Computed values

vacancy-ordered double perovskite cesium hexachloroplatinate by PET-MAD-S 1.6 (machine-learned potential) → volume 30.7 Å³/atom; vs experiment: volume = 29.41 Å³/atom (diffraction)
monoclinic In$_{3}$GaTe$_{2}$Se$_{2}$ (C2, monoclinic) by MACE-MPA-0 (machine-learned potential) → volume 31.9 Å³/atom
tetragonal WCoSi$_{4}$ (P4/mmm, tetragonal) by WC → density of states within about 0.4 eV of the Fermi level 0.294 states/eV per atom
CdGeI4 (Pm), sheet, 3 layers by HSE06@PBE (remark: doubtful: the step to a band edge, which was taken from another method's bands, may not hold here) → computed band gap 2.63 eV
infinite-layer CaCuO$_{2}$, point defect V$_{\mathrm{O}}^{×}$, periodic cell with 32 atoms by GGA-PBEsol → density of states within about 0.4 eV of the Fermi level 0.173 states/eV per atom
monoclinic Sn$_{5}$S$_{3}$Se$_{7}$ (Cm, monoclinic) by PBE+D3(BJ) → hole mass (harmonic mean over directions) 0.728 m_e
trigonal TiS$_{2}$ (titanium disulfide) (P$\bar{3}$m1, trigonal), free-standing 2D crystal, 5 layers thick by LDA → cleavage energy 0.40 J/m2
triclinic SnGe$_{2}$Si$_{7}$ (P1, triclinic) by r²SCAN → mean electron mass 0.26 m_e
ZrO2 (P42/nmc), (100) surface, 9.1 Å film by revTPSS (remark: doubtful: it includes the strain energy of another functional's geometry) → surface energy 1.47 J/m2; vs experiment: ZrO2 (tetragonal, P42/nmc): mean surface energy = 0.9 J/m² (powder, nanostructure, surface enthalpy, nanocrystalline, area from XRD crystallite size, oxide melt solution calorimetry)
Ba2Sr2MoRuO8 (Amm2) by GGA-PBEsol (remark: doubtful: it includes the strain energy of another functional's geometry) → energy of formation -2.40 eV/atom
AuIn2 (Fm-3m), Ag substituting for Au, 12.5% Ag by GGA-PBEsol → density of states within about 0.4 eV of the Fermi level 0.321 states/eV per atom
trigonal Cd$_{3}$SSe$_{2}$ (P$\bar{3}$m1, trigonal), (11$\bar{2}$0) face, thickness t = 7.9 Å by RPBE → computed smallest direct gap 0.791 eV